Simulation summary

Compound; Symmetry; System; experiment; Theory; Result
orthorhombic ordered Zr₀.₅Ti₀.₅O₂; Pmn2₁; (100) face, slab thickness = 5.8 Å; bulk Zr0.5Ti0.5O2 (alloy, Pbcn): band gap 3.65 eV (diffuse reflectance at room temperature); DFT (PBE); calculated smallest valence-to-conduction band gap at the same k-point 4.097 eV
Y2TaNbO8; C2; neutral O vacancy (site 1 of 4), 24-atom cell; -; DFT (PBEsol); "mean outward relaxation of the nearest neighbours around the defect 0.013 Å; maximum host-atom displacement Δr_max 0.088 Å"